PBEsol+DMFT predicts that Cr8Ni (C2/m) has a calculated band gap of 0.00 eV.
HISS+SOC predicts that a film, in (110) orientation, of MgPtIn (ca. 11 Å thick, outermost indium exchanged for cadmium) has a work function of 3.88 eV.
r2SCAN gives a N dopant on an O site (N_O) (site 8 of 9) in Pb3ZrTi2O9 (Pm) (dopant: N, 5.56%) a lattice constant a of 5.814 Å, a lattice constant b of 4.023 Å, a lattice constant c of 8.980 Å, a mean distance from the doped site to its 2 nearest neighbours of 2.118 Å and a change in volume per atom of 0.393 %.
TPSS predicts that the (010) surface of NaAuI3 (C2/m) (8.1 Å film) has an electron affinity of 5.23 eV.
PBEsol gives a (0001) slab of manganese(II) nitride (R-3c) (6.8 Å thick) a work function of 5.39 eV.
r²SCAN+D3(BJ) predicts that Be4Si4SbNAs6 (P1) (remark: doubtful: the gap is so narrow that the bands may be inverted) has a hole mass (harmonic mean over directions) of 0.244 m_e.
PBEsol predicts that a (010) slab of Li5NBr2 (Immm) (6.0 Å thick) has a mean distance to the nearest neighbour of 2.018 Å, a distance between the film's outermost nuclei of 4.289 Å and a shortest distance between two atoms of 1.846 Å.
r²SCAN+rVV10 gives a Mn dopant on a Ni site (Mn_Ni) in MgScNi4 (F-43m) (1-in-16 replacement) a density of states within about 0.4 eV of the Fermi level of 0.720 states/eV per atom, a spin polarisation near the Fermi level of -10.89 %, a net spin moment of the cell of 5.037 μB and a largest spin moment on one atom of 3.409 μB.
HISS gives the (101) surface of Tl2SeI4 (I4/mmm) (11.7 Å film) an ionization energy of 6.16 eV.
WC predicts that zinc tin antimonide (I-42d) has an energy of formation of -0.02 eV/atom.
r²SCAN+D3(BJ)-ATM gives an O dopant on a Cl site (O_Cl) in K3YCl6 (R-3) (1-in-24 replacement) (remark: doubtful) a calculated widest gap near the Fermi level of 3.667 eV.
HSE06 gives P substituting for O (site 3 of 8) in BiTaO4 (P-1) (1 in 16) a calculated widest gap near the Fermi level of 1.856 eV, a calculated gap between filled and empty levels of 1.856 eV, a net spin moment of the cell of 1 μB and a largest spin moment on one atom of 0.548 μB. Experiment gives undoped BiTaO4 (P-1) a band gap of 3.06 eV (powder, UV-vis diffuse reflectance).
r²SCAN+rVV10 predicts that Mo3N2 (R-3m) has a density of states within about 0.2 eV of the Fermi level of 0.512 states/eV per atom.
PBEsol gives a Co dopant on a Ru site (Co_Ru) in MgRuAs (P4/nmm) (1-in-8 replacement) a density of states within about 0.4 eV of the Fermi level of 0.529 states/eV per atom.
r²SCAN+rVV10 predicts that a Bi dopant on a S site (Bi_S) (next to 1 Li) in Li2ThTl2S4 (C2/m) (1-in-16 replacement) has a net spin moment of the cell of 1 μB and a largest spin moment on one atom of 0.362 μB.
r2SCAN gives LaIn2BiSe4 (P2/m) a lattice constant a of 7.488 Å, a lattice constant b of 4.327 Å and a lattice constant c of 7.965 Å.
HSE06 gives cobalt tellurite (Pnma) (remark: not the ground state) a net moment of 0.60 μB/atom.
r²SCAN+rVV10 predicts that a neutral Cu interstitial in Ba2Sr2Cu (P4/mmm) (30-atom cell, from the pure elements) has a defect formation energy of 0.32 eV.
optPBE-vdW predicts that Sn substituting for Sb in Zr5Al2Sb (Fmmm) (1 in 4) (remark: doubtful: it includes the strain energy of another functional's geometry) has a substitution energy of 0.62 eV.
r2SCAN gives a (100) slab of YNbIr2Sb2 (Pmn21) (8.9 Å thick) a surface energy of 1.59 J/m2.
HSEsol predicts that M-type lutetium tantalate has a calculated widest gap near the Fermi level of 5.555 eV and a calculated gap between filled and empty levels of 5.555 eV.
TM predicts that the (010) surface of BeHgS2 (Pmn21) (7.6 Å film) has an electron affinity of 3.84 eV.
r2SCAN gives a (100) slab of UWC2 (Pnma) (11.2 Å thick) a work function of 3.81 eV.
HSE06 gives a (100) slab of TiVW (P4/nmm) (6.2 Å thick) a calculated band gap of 0.00 eV.
TASK predicts that Pb4CdSTe4 (C2/m) (remark: doubtful: the k-points may have missed a band edge, or a crossing of bands) has a calculated widest gap near the Fermi level of 1.219 eV and a calculated gap between filled and empty levels of 1.219 eV.
PBEsol predicts that a neutral Rh vacancy in MgRh2NiC (P4/mmm) (30-atom cell, from the pure elements) has a defect formation energy of 1.60 eV.
SevenNet-l3i5 (machine-learned potential) predicts that a neutral O monovacancy (V_O) (next to 3 Zn) in KNaZn3O4 (Cm) (27-site supercell, all Δμ = 0 relative to the elemental phases) has a defect formation energy of 3.71 eV.
r2SCAN predicts that Mo2P3 (P-6m2) has a density of states within about 0.4 eV of the Fermi level of 0.200 states/eV per atom.
r²SCAN+D4 gives a 2D sheet of In2Po5 (C2/m) (layer number N = 1) a mean electron mass of 0.20 m_e.
r2SCAN predicts that a neutral C vacancy in Sc3SiC (Pm-3m) (35-atom cell) has a mean outward shift of the defect site's first shell of neighbours of 0.017 Å and a largest shift of a host atom of 0.026 Å.
HISS gives Sr2Cu (Pnma) a calculated band gap of 0.00 eV.
PBEsol gives a (11-20) slab of SrCaAg2As2 (P-3m1) (11.1 Å thick) a surface energy of 0.84 J/m2.